At the DFT-LDA level, ordered WS1.5Se0.5 [P3m1] shows an average volume per atom of 17.7 Å³ per atom.
According to MACE-MPA-0 (machine-learned potential), ScGaO3 [C2/m] has an average volume per atom of 12.1 Å³ per atom.
At the DFT (PBEsol) level, KYIrO4 [I4mm] shows an average volume per atom of 13.0 Å³ per atom.
When ZrAg (P4/nmm) is measured, the volume is 19.85 Å³/atom (diffraction). According to EAM (force field), ZrAg [Pm-3m] has an average volume per atom of 20.2 Å³ per atom.
At the MACE-MPA-0 (machine-learned potential) level, zinc-blende Sn0.5Ge0.5 shows an average volume per atom of 28.5 Å³ per atom.
According to revPBE, ordered Si0.5Ge0.25Sn0.25 [P-4m2] ((001) biaxial strain, ε = -2%) has an average volume per atom of 25.0 Å³ per atom.
At the DFT-LDA level, HgBe3S2Se2 [Pmm2] shows an average volume per atom of 17.4 Å³ per atom.
At the DFT (PBE) level, Dy9Mn7Au14 [I4mm] shows an average volume per atom of 21.2 Å³ per atom.